First-principles data

InN₂Ti (P4/mmm), on the lattice of HfTiN2
functional: DFT-LDA
Debye temperature ΘD from the average sound velocity: 642.7 K

antiperovskite InLa₃N (Pm3̄m), +2.4% biaxial strain in the (001) plane
functional: DFT (PBEsol)
DOS near EF (about ±0.2 eV): 0.524 states/eV per atom
ΔE vs. the undeformed cell: 13.66 meV/atom
half-trace of the in-plane stress tensor (compression negative): 3.407 GPa

Mg3ZnO4 (P4/mmm), at 10 GPa
functional: DFT (PBEsol)
lowest q = 0 optical phonon frequency ν_opt (minus sign if imaginary): 152.0 cm⁻¹

wurtzite GaN (P63mc)
functional: DFT (PBE)
cell volume per atom: 11.8 Å³ per atom
experimental value: volume = 11.52 Å³/atom (diffraction)

CrN₃Ta₂ (P6̄2m), at 3 GPa
functional: DFT (PBEsol)
length of lattice vector a: 5.042 Å
lattice constant c: 2.868 Å
mass per unit volume: 11.99 g/cm³
mean nearest-neighbor separation: 1.974 Å
shortest Cr–X distance (X in the first shell): 1.892 Å
first-shell Cr bond distance (max.): 1.892 Å

GeMgS₆Y₂ (P6̄m2), at 8 GPa
functional: DFT (PBE)
length of lattice vector a: 4.124 Å
lattice constant c: 14.47 Å
mass per unit volume: 3.639 g/cm³
mean nearest-neighbor separation: 2.419 Å
shortest Ge–X distance (X in the first shell): 2.301 Å
first-shell Ge bond distance (max.): 2.381 Å

alpha-Zr (P6₃/mmc)
functional: DFT (PBEsol)
cell volume per atom: 22.5 Å³ per atom
experimental value: volume = 23.28 Å³/atom (diffraction)

IrPtO4 (P-3m1), -1.6% biaxial strain in the (0001) plane
functional: PBE+D3(BJ)
DOS near EF (about ±0.2 eV): 0.439 states/eV per atom
half-trace of the in-plane stress tensor (compression negative): -7.213 GPa

GeSc₂Se₂Te₂, 2D slab
functional: DFT (r2SCAN)
average two-dimensional elastic modulus E2D: 95.48 N/m

Br₆PRb₃ (Fm3̄m)
functional: vdW-DF-cx
directional harmonic mean hole mass ⟨1/mh*⟩⁻¹: 0.810 m_0

CuIn₂LiSe₄ (I4̄), -1.5% biaxial strain in the (001) plane
functional: DFT (PBEsol)
electron effective mass m*: 0.07 m_0

O₄TaY (P4̄m2), at 4 GPa
functional: DFT (PBEsol)
length of lattice vector a: 3.529 Å
lattice constant c: 5.284 Å
mass per unit volume: 8.422 g/cm³
mean nearest-neighbor separation: 2.088 Å
shortest O–X distance (X in the first shell): 2.014 Å
first-shell O bond distance (max.): 2.531 Å
experimental value: O4TaY (phase not stated) at ambient pressure: density = 7.5 g/cm³ (Nb-activated phosphor)

AlInN₂ (P3m1)
functional: WC
theoretical electronic band gap: 0.80 eV
experimental value: Al0.5In0.5N (alloy, wurtzite, P63mc): optical gap = 2.56 eV (film, sputtered on sapphire, degenerate n-type 10^20-10^21 cm-3, Burstein-Moss shifted)

GeSi₅Sn₂ (Pm)
functional: GFN1-xTB (tight binding)
Debye temperature ΘD from the average sound velocity: 316.7 K

LaO₃Y (P3m1), -2.4% biaxial strain in the (0001) plane
functional: DFT (PBEsol)
theoretical electronic band gap: 4.14 eV

O₈Si₃Sn (P2/m)
functional: DFT (PBE)
average distance from the Sn site to its 6 nearest neighbors: 2.037 Å

S₇Se₃Sn₅ (P3m1)
functional: r2SCAN+D3(BJ)
theoretical smallest direct gap: 1.150 eV

CsLuC2O6 (C2/c), -2% uniaxial strain along [100]
functional: DFT (r2SCAN)
ΔE vs. the undeformed cell: 0.908 meV/atom
uniaxial tensile stress (negative in compression): -0.725 GPa

Ca₂ClN (R3̄m), -3% uniaxial strain along [0001]
functional: DFT (PBE)
mean clamped-ion dielectric constant: 4.740

S₃Sb₄Te₃ (C2/m), +2% biaxial strain in the (001) plane
functional: optB86b-vdW
cell volume per atom: 29.9 Å³ per atom

C₅Si₄Sn (I4̄)
functional: AM05
remark: doubtful
electron effective mass m*: 0.31 m_0

SSe₂Y₂ (P6̄m2), on the lattice of La2SSe2
functional: DFT (PBE)
mean nearest-neighbor separation: 2.925 Å
mean first-shell distance at the Y site: 2.990 Å

CdI2-type I₂Mg, +2% biaxial strain in the (0001) plane
functional: CHGNet 0.3.0+D3(BJ) (machine-learned potential)
ΔE vs. the undeformed cell: 2.437 meV/atom
half-trace of the in-plane stress tensor (compression negative): 0.564 GPa

CdMnSe₂ (R3m)
functional: PBE0
remark: not the ground state
magnetic moment: 1.25 μ_B/atom

Nb4TiCN4 (R3m)
functional: PET-OMat-S (machine-learned potential)
lowest q = 0 optical phonon frequency ν_opt (minus sign if imaginary): 83.79 cm⁻¹

CdSeTeZn (P3m1), +2.4% uniaxial strain along [11-20], other dimensions held
functional: DFT (PBEsol)
mean nearest-neighbor separation: 2.598 Å
shortest Zn–X distance (X in the first shell): 2.559 Å
first-shell Zn bond distance (max.): 2.640 Å

LiAg2Al (P4/mmm), +0.5% biaxial strain in the (001) plane
functional: BLYP
theoretical electronic band gap: 0.00 eV

MgZnGeO4 (Imma), +1% uniaxial strain along [100]
functional: MACE-MPA-0 (machine-learned potential)
ΔE vs. the undeformed cell: 0.663 meV/atom
uniaxial tensile stress (negative in compression): 1.922 GPa

Cs3KRb2Cl3Br3 (Cmm2)
functional: DFT (PBE)
length of lattice vector a: 5.902 Å
b-axis length: 17.70 Å
lattice constant c: 8.382 Å
mass per unit volume: 3.621 g/cm³
mean nearest-neighbor separation: 3.550 Å
shortest Rb–X distance (X in the first shell): 3.504 Å

SbAlSe2Te (R3m), on the lattice of SbScSe2Te
functional: PET-OMAD-S+D3(BJ) (machine-learned potential)
remark: without LO-TO splitting
ω_max(Γ): 299 cm⁻¹

AlSb, -0.8% biaxial strain in the (001) plane
functional: TPSS
cell volume per atom: 29.7 Å³ per atom
experimental value: unstrained AlSb (F-43m): volume = 28.86 Å³/atom (diffraction)

CuI₂Na (R3̄m)
functional: DFT (r2SCAN)
electron effective mass m*: 0.41 m_0